PET-OMat-S+D3(BJ) (machine-learned potential) run on Sc2InAlN4 in R-3m finished: elastic stiffness coefficient c44 = 103.7 GPa, Poisson's ratio (Voigt–Reuss–Hill average) = 0.252, polycrystalline longitudinal sound velocity = 8.119 km s⁻¹, transverse elastic wave velocity in the polycrystal = 4.675 km s⁻¹, Debye characteristic temperature from elastic data = 698.3 K
GFN1-xTB (tight binding) run on SnCSi14 in P-42m finished: elastic stiffness coefficient c44 = 57.92 GPa, Poisson's ratio (Voigt–Reuss–Hill average) = 0.286, Vickers hardness H_V from an empirical formula = 7.095 GPa, polycrystalline longitudinal sound velocity = 7.743 km s⁻¹, transverse elastic wave velocity in the polycrystal = 4.237 km s⁻¹, Debye characteristic temperature from elastic data = 511.7 K
PET-OMat-S (machine-learned potential) run on In2GaAl3Sb6 in P3m1 finished: elastic stiffness coefficient c44 = 19.65 GPa, Poisson's ratio (Voigt–Reuss–Hill average) = 0.273, Vickers hardness H_V from an empirical formula = 3.513 GPa, polycrystalline longitudinal sound velocity = 3.955 km s⁻¹, transverse elastic wave velocity in the polycrystal = 2.209 km s⁻¹, Debye characteristic temperature from elastic data = 230.0 K
GFN1-xTB (tight binding) run on hexagonal-diamond Ge finished: elastic stiffness coefficient c44 = 26.76 GPa, Poisson's ratio (Voigt–Reuss–Hill average) = 0.307, Vickers hardness H_V from an empirical formula = 4.679 GPa, polycrystalline longitudinal sound velocity = 4.737 km s⁻¹, transverse elastic wave velocity in the polycrystal = 2.501 km s⁻¹, Debye characteristic temperature from elastic data = 287.2 K; vs experimental value: Ge (Fd-3m): Poisson's ratio 0.28, microindentation hardness 800 kgf/mm² (single crystal), longitudinal speed of sound 5400 m/s, transverse speed of sound 3.1 km/s (293 K); Ge (diamond structure, Fd-3m): Debye temperature 370 K (approximate value)
PET-OMat-S (machine-learned potential) run on Li2TaNbO6 in R-3 finished: elastic stiffness coefficient c44 = 113.6 GPa, Poisson's ratio (Voigt–Reuss–Hill average) = 0.220, polycrystalline longitudinal sound velocity = 6.779 km s⁻¹, transverse elastic wave velocity in the polycrystal = 4.063 km s⁻¹, Debye characteristic temperature from elastic data = 602.6 K
PET-OMat-S+D3(BJ) (machine-learned potential) run on Mo4SSe3Te4 in P3m1 finished: elastic stiffness coefficient c44 = 18.39 GPa
PET-OMat-S (machine-learned potential) run on FeNi3GaAl3 in P4mm finished: elastic stiffness coefficient c44 = 112.5 GPa, Poisson's ratio (Voigt–Reuss–Hill average) = 0.310, polycrystalline longitudinal sound velocity = 6.176 km s⁻¹, transverse elastic wave velocity in the polycrystal = 3.238 km s⁻¹, Debye characteristic temperature from elastic data = 470.7 K
PET-MAD-S 1.6 (machine-learned potential) run on Ag2AlInTe4 in I-4 finished: elastic stiffness coefficient c44 = 19.73 GPa, Poisson's ratio (Voigt–Reuss–Hill average) = 0.353, polycrystalline longitudinal sound velocity = 3.325 km s⁻¹, transverse elastic wave velocity in the polycrystal = 1.585 km s⁻¹, Debye characteristic temperature from elastic data = 166.6 K
PET-OMat-S (machine-learned potential) run on Nb3Mn3Al2 in R3m finished: elastic stiffness coefficient c44 = 58.20 GPa, Poisson's ratio (Voigt–Reuss–Hill average) = 0.312, polycrystalline longitudinal sound velocity = 5.474 km s⁻¹, transverse elastic wave velocity in the polycrystal = 2.861 km s⁻¹, Debye characteristic temperature from elastic data = 388.0 K
PET-OMat-S (machine-learned potential) run on TaSi4C5 in P3m1 finished: elastic stiffness coefficient c44 = 75.41 GPa
PET-OMat-S (machine-learned potential) run on LuScMn2O6 in P-3m1 finished: elastic stiffness coefficient c44 = 96.33 GPa
PET-OMAD-S (machine-learned potential) run on WS3 in P6/mmm finished: elastic stiffness coefficient c44 = 16.74 GPa
PET-OMat-S (machine-learned potential) run on Na4PtPdC4 in P-3m1 finished: elastic stiffness coefficient c44 = 8.83 GPa
PBEsol run on rock-salt NbN finished: elastic stiffness coefficient c44 = 83.27 GPa, Poisson's ratio (Voigt–Reuss–Hill average) = 0.317, polycrystalline longitudinal sound velocity = 7.918 km s⁻¹, transverse elastic wave velocity in the polycrystal = 4.096 km s⁻¹, Debye characteristic temperature from elastic data = 618.8 K; vs experimental value: C44 117 GPa (295 K, neutron scattering), Poisson's ratio 0.26 (sound velocity), Debye temperature 363 K (calorimetric, heat capacity); NbN (hexagonal epsilon-NbN, P63/mmc): longitudinal speed of sound 8.77 km/s (ceramic, 300 K, ultrasonic interferometry), transverse speed of sound 4.91 km/s (ceramic, 300 K, ultrasonic interferometry)
PET-OMat-S (machine-learned potential) run on Ge7C in P3m1 finished: elastic stiffness coefficient c44 = 40.51 GPa
PET-OMat-S (machine-learned potential) run on lonsdaleite (C) in P63/mmc finished: elastic stiffness coefficient c44 = 465.8 GPa
PET-OMAD-S (machine-learned potential) run on KCu4In6 in P-6m2 finished: elastic stiffness coefficient c44 = 29.30 GPa, Poisson's ratio (Voigt–Reuss–Hill average) = 0.306, polycrystalline longitudinal sound velocity = 3.474 km s⁻¹, transverse elastic wave velocity in the polycrystal = 1.835 km s⁻¹, Debye characteristic temperature from elastic data = 224.2 K
MACE-MPA-0 (machine-learned potential) run on Th2AlAu3 in P-6m2 finished: elastic stiffness coefficient c44 = 33.97 GPa, Poisson's ratio (Voigt–Reuss–Hill average) = 0.347, polycrystalline longitudinal sound velocity = 3.357 km s⁻¹, transverse elastic wave velocity in the polycrystal = 1.624 km s⁻¹, Debye characteristic temperature from elastic data = 190.9 K
MACE-MPA-0 (machine-learned potential) run on Pb3SeTe2 in P-6m2 finished: elastic stiffness coefficient c44 = 17.69 GPa
PET-MAD-S 1.6 (machine-learned potential) run on Y3ScIn4B4N12 in P3m1 finished: elastic stiffness coefficient c44 = 45.57 GPa, Poisson's ratio (Voigt–Reuss–Hill average) = 0.260, polycrystalline longitudinal sound velocity = 5.336 km s⁻¹, transverse elastic wave velocity in the polycrystal = 3.039 km s⁻¹, Debye characteristic temperature from elastic data = 433.6 K
r²SCAN run on Cr in Im-3m finished: elastic stiffness coefficient c44 = 98.82 GPa, Poisson's ratio (Voigt–Reuss–Hill average) = 0.299, polycrystalline longitudinal sound velocity = 7.740 km s⁻¹, transverse elastic wave velocity in the polycrystal = 4.144 km s⁻¹, Debye characteristic temperature from elastic data = 615.7 K; vs experimental value: C44 99 GPa (bcc, 298 K), Poisson's ratio 0.21 (isotropic), longitudinal speed of sound 6.608 km/s (polycrystal, 293 K), transverse speed of sound 4.076 km/s (cubic, 0 K), Debye temperature 630 K (compiled low-temperature limit)
MACE-MPA-0 (machine-learned potential) run on Zn4ZrP2Sb2 in P4/mmm finished: elastic stiffness coefficient c44 = 18.63 GPa
PET-OMAD-S (machine-learned potential) run on Nb2S5 in I4/mmm finished: elastic stiffness coefficient c44 = 7.48 GPa
PET-MAD-S 1.6 (machine-learned potential) run on Na3Li3Bi2 in P3m1 finished: elastic stiffness coefficient c44 = 9.03 GPa